Calculated properties

PBE gives NaO6YZr2 (Fm-3m) a lowest optical-branch frequency at the BZ center (negative for an imaginary mode) of -300.0 cm⁻¹.

PBEsol predicts that V2CSi (R-3m) has a mean atomic volume of 11 Å³/atom.

PBE gives Y6Fe16Al7 (Fm-3m) a length of lattice vector a of 12.24 Å.

HSE06@PBE predicts that alpha-PbO2-type germanium dioxide has a theoretical minimum direct band gap of 3.124 eV. When GeO2 (rutile, P42/mnm) is measured, the band gap is 4.68 eV (10 K, optical absorption).

PBE predicts that CsMnSb (P4/nmm) has a net magnetic moment μ of 0.0 μB/atom.

MACE-MPA-0 (machine-learned potential) gives Mo5N8W3 (P-6m2) (at 5 GPa) a mean atomic volume of 10 Å³/atom.

PBEsol gives InN2Sc (P3m1) (biaxial ε∥ = -1%, (0001) plane) a lowest optical-branch frequency at the BZ center (negative for an imaginary mode) of 116.2 cm⁻¹ and a mean high-frequency relative permittivity of 6.871.

EAM (force field) predicts that FeNi3 (I4/mmm) (biaxial ε∥ = +2.4%, (001) plane) has a strain-induced change in total energy of 11.50 meV atom⁻¹ and an average in-plane stress (σxx + σyy)/2 (tensile > 0) of 6.283 GPa.

rSCAN predicts that Hf4Zr2CN5 (Cm) (remark: doubtful: it includes the strain energy of another functional's geometry) has a formation energy from the elements of -1.9 eV/atom.

revTPSS predicts that Co3Pt2Re3 (P-6m2) has a net magnetic moment μ of 0.4 μB/atom.

PBEsol gives a nanosheet of Al2SSe (constrained to the Ga2SeS lattice) a conduction band minimum below the vacuum level of 4.1 eV.

PBEsol predicts that As2Ga3P (P3m1) has a single-crystal elastic constant C33 of 153.4 GPa, a single-crystal elastic constant C44 of 40.93 GPa, a VRH Poisson's ratio of 0.241, a Vickers hardness HV from an empirical formula of 6.983 GPa, a vL (polycrystal) of 5.235 km/s and a S-wave velocity of the polycrystalline material of 3.057 km/s.

MACE-MPA-0 (machine-learned potential) gives Ge2SeSnTe2 (Imm2) a lowest optical-branch frequency at the BZ center (negative for an imaginary mode) of -88.60 cm⁻¹.

r2SCAN predicts that a nanosheet of Pb2SSe (under an in-plane biaxial strain of +0.5%) has a conduction band minimum below the vacuum level of 2.8 eV.

PBE predicts that BaCaO4V (I4mm) has a net magnetic moment μ of 0.1 μB/atom.

SCAN predicts that cubic vanadium carbide has an electronic density of states near the Fermi level (within about 0.2 eV) of 0.538 states/eV per atom, a mean Fermi speed of 4.905 10⁵ m/s, a G_Hill of 249.2 GPa, a Hill-averaged Young's modulus of 599.6 GPa, a single-crystal elastic constant C11 of 672.6 GPa and a single-crystal elastic constant C12 of 168.9 GPa. In the lab, it shows a shear modulus of 159 GPa and a Young's modulus of 430 GPa (cubic).

PBE0@PBE predicts that antimony trisulfide (C2/m) (biaxially strained by +3% in the (001) plane, cell otherwise fixed) has a theoretical minimum direct band gap of 1.992 eV. As measured, unstrained Sb2S3 (Pnma) has a smallest direct gap of 1.72 eV (single crystal, direct, optical absorption).

PBEsol gives a nanosheet of SSeV (remark: doubtful: it includes the strain energy of another functional's geometry) a formation energy from the elements of -0.8 eV/atom.

PBE+D3(BJ) gives VCl3 (R-3) (at 4 GPa) a length of lattice vector a of 5.741 Å, a unit-cell edge length c of 16.23 Å, a volumetric mass density of 3.382 g/cc, a mean nearest-neighbour distance of 2.340 Å, a minimum first-shell distance around V of 2.340 Å and a distance from vanadium to the furthest atom in its first coordination sphere of 2.342 Å. As measured, VCl3 (BiI3 type, R-3) at ambient pressure has a = 6.012 Å. As measured, VCl3 (R-3) at ambient pressure has a density of 2.82 g/cm³ (293 K, pyknometry).

PBEsol predicts that a nanosheet of molybdenum diselenide (uniaxially strained in-plane by +2.4%, normal to a shortest lattice vector, remaining dimensions unchanged) has an IP of 5.4 eV.

PBE gives α-Sn (Fd-3m) (-1.6% uniaxial strain along [001]) a mean atomic volume of 37 Å³/atom. In experiments on unstrained Sn (Fd-3m), the volume is 34.19 Å³/atom (diffraction).

HSEsol predicts that carbon dioxide (P3221) has a theoretical Eg of 8.3 eV.

PET-MAD-S 1.6 (machine-learned potential) gives In2Na2S3 (C2/m) a formation energy from the elements of -1.1 eV/atom.

PBEsol gives C2HfW (P-6m2) an electronic density of states near the Fermi level (within about 0.2 eV) of 0.318 states/eV per atom and a mean Fermi speed of 7.021 10⁵ m/s.

PBE gives B4 magnesium oxide a hole effective mass (harmonic mean over directions) of 1.023 m0.

PET-OMat-S (machine-learned potential) predicts that Mn2O7Re2 (Fd-3m) has a bulk modulus K of 165 GPa.

rev-vdW-DF2 gives water (P42nm) (+3.6% strain along the [001] axis, no transverse cell relaxation) a theoretical Eg of 5.3 eV. As measured, unstrained H2O (ice, P63/mmc) has an optical gap of 7.4 eV (ultraviolet absorption edge).

PBEsol gives Ni4S5Sb3 (R3) a formation energy from the elements of -0.4 eV/atom.

HSE06 predicts that NaCl-type indium phosphide has a theoretical Eg of 0.0 eV. When InP (F-43m) is measured, the band gap is 1.35 eV (300 K).

PBEsol predicts that CaCo2Zn9 (P6/mmm) (biaxial ε∥ = -1.2%, (0001) plane) has a strain-induced change in total energy of 2.310 meV atom⁻¹ and an average in-plane stress (σxx + σyy)/2 (tensile > 0) of -1.878 GPa.

r2SCAN predicts that zirconium silicon sulfide (P4/nmm) (biaxial ε∥ = +1.6%, (110) plane) has a strain-induced change in total energy of 7.540 meV atom⁻¹ and an average in-plane stress (σxx + σyy)/2 (tensile > 0) of 4.302 GPa.

PBEsol predicts that R-niobium pentoxide (C2/m) has a mean atomic volume of 14 Å³/atom. In experiments on Nb2O5 (C2/m), the volume is 14.64 Å³/atom (diffraction).